When Ni2Ga (C2/m) is calculated with DFT-r2SCAN, the volume is 11.4 Å³/atom.
We ran r2SCAN+rVV10 on a (210)-oriented surface of antiperovskite La3SnC and found that its surface energy is 1.09 J/m2.
When KAuS2 (P4/mbm) is calculated with DFT-HSE06, the calculated least direct gap is 2.36 eV.
When Si: the Si(001) surface with 4 N and 2 H added, structure 8160f4 is calculated with our DFT code (PBEsol), the energy from the start is -0.56 eV.
When barium hydroxide (Pnma) is calculated with r2SCAN+rVV10, the volume is 13.6 Å³/atom. Experiment gives Ba(OH)2 (P21/c) a volume of 12.36 Å³/atom (50 K, diffraction).
When silicon–germanium with 5% germanium content, grown at 900 °C and doped with gallium to 10^18.78 atoms/cm³ is calculated with VASP (PBEsol with hybrid band edges), the log10 of the holes per cm³ is 18.68, the log10 of the solubility per cm³ is 19.56 and the supersaturation is -0.328 eV.
When SiC: 4H-SiC with 2 O and 1 H added, structure 237e40 is calculated with DFT-r2SCAN, the energy from the start is -4.27 eV.
When a (101)-oriented surface of Li2PdCl6 (Pnnm) is calculated with r2SCAN+rVV10, the semilocal ionisation energy is 7.83 eV and the semilocal electron affinity is 6.08 eV.
We ran DFT-r2SCAN on YHgP3O9 (P-6c2) and found that its volume is 17.0 Å³/atom.
We ran r2SCAN+rVV10 on a (0001)-oriented surface of BaInSiH (R3m) and found that its surface energy is 0.42 J/m2.
We ran VASP (PBEsol with hybrid band edges) on niobium-doped WSe2 with a dopant concentration of 10^19.6 cm⁻³, grown at 1050 °C and anion share 0.7 (remark: in holes, at the solubility limit) and found that its log10 of the doping limit per cm³ is 20.82.
When 2H-barium nickelate (P6_3/mmc) is calculated with r2SCAN+U, the calculated band gap is 1.95 eV.
When SrCu4As2 (R-3m) is calculated with DFT-r2SCAN, the net moment is 0.00 μB/atom.
We ran DFT-r2SCAN on a (001)-oriented surface of CsPd5Pb3 (P4/mmm) and found that its surface energy is 0.26 J/m2.
When RbK3(O2)2 (C2) is calculated with r2SCAN+rVV10, the volume is 19.2 Å³/atom.
We ran r2SCAN+rVV10 on MgScAlO4 (P2/m) and found that its calculated band gap is 4.78 eV.
We ran r2SCAN+rVV10 on marcasite-type RuP2 (Pnnm) and found that its density is 6.23 g/cm³, its energy above competing phases is -78 meV/atom and its cohesive energy is 5.30 eV/atom. In the lab, it shows a density of 6.256 g/cm³ (loellingite, 298 K).
We ran VASP (PBEsol, Makov-Payne) on O on a threefold site next to Sn and Ti in HfO2 at a relative chemical potential Δμ(O) of −3 eV (remark: Fermi level 2 eV below the conduction edge) and found that its formation energy is 0.728 eV.
We ran DFT-r2SCAN on Cu9Mg7Al9Te25 (P1) and found that its calculated band gap is 1.67 eV.
We ran r2SCAN+rVV10 on RhTeCl (C2/m) and found that its net moment is 0.00 μB/atom.
We ran r2SCAN+rVV10 on a (21-30)-oriented surface of BaAuH (P6_3/mmc) and found that its surface energy is 0.60 J/m2.
We ran r2SCAN+D4 on PtSeS (P6_3mc) and found that its barrier to sliding is 2.34 meV/Å².
When BeTiN2 (P-3m1) is calculated with r2SCAN+rVV10, the energy of formation is -1.38 eV/atom.
When AuAl2 (C1) at Al richness 1 is calculated with Quantum ESPRESSO (PBE, unrelaxed), the share of {100} facets is 2.03 %, the share of the leading facets is 62.5 % and the mean work function is 4.44 eV.